Simulation summary

vanadyl molybdate (VMoO₅) (P4/n)
functional: r²SCAN+rVV10
largest atomic spin magnetic moment: 0.725 μB
measured: ordered moment = 0.41 μB (for V, 2 K, neutron powder diffraction)

MnBiSe₂I (C2/m)
functional: DFT-r2SCAN
remark: not the ground state
largest atomic spin magnetic moment: 4.585 μB

Fe₂CoNi (R3m), (112̄0) surface plane, 7.4 Å film
functional: DFT (LDA)
largest atomic spin magnetic moment: 3.038 μB

Tl₂ReCl₆ (Fm3̄m), (111) surface plane, 5.6 Å film
functional: DFT-PBEsol
remark: not the ground state
largest atomic spin magnetic moment: 1.877 μB

AsNbO₄ (P1̄), neutral niobium-on-arsenic antisite defect, 36-atom cell
functional: r²SCAN+D3(BJ)
remark: doubtful
largest atomic spin magnetic moment: 0.588 μB

Ti₇WO₁₆ (P1)
functional: DFT-PBEsol
largest atomic spin magnetic moment: 0.555 μB

SbVO₄ (P2₁/c), (001) surface plane, 7.7 Å film
functional: HISS
remark: not the ground state
largest atomic spin magnetic moment: 1.575 μB

CuMnBiSe₃ (P2₁/m), (010) surface plane, 7.9 Å film
functional: DFT-PBEsol
remark: not the ground state
largest atomic spin magnetic moment: 4.147 μB

BaVO₃Cl (Pnma), sulfur at the chlorine position, 1 in 8
functional: DFT-PBEsol
remark: doubtful: two programs disagree under PBEsol
largest atomic spin magnetic moment: 0.701 μB

Ga₃FeN₄ (P4̄3m)
functional: DFT-HSE06
remark: not the ground state
largest atomic spin magnetic moment: 4.033 μB

FePd₉Sn₂ (P4/mmm)
functional: DFT-HSE06
largest atomic spin magnetic moment: 3.895 μB

In2Al5P4As3 (R3m), neutral In vacancy (site 2 of 2), 42-atom cell
functional: r²SCAN+rVV10
largest atomic spin magnetic moment: 0.439 μB

SrNiF₄ (Cmc2₁)
functional: DFT-HSE06
remark: not the ground state
largest atomic spin magnetic moment: 1.800 μB

Ba₆Ni₅O₁₅ (R32)
functional: PBEsol+U
largest atomic spin magnetic moment: 1.682 μB

Cs2LiCrI6 (P-3m1)
functional: r²SCAN+rVV10
largest atomic spin magnetic moment: 3.195 μB

CrFe₄Ir (F4̄3m)
functional: DFT-HSE06
remark: doubtful
largest atomic spin magnetic moment: 3.647 μB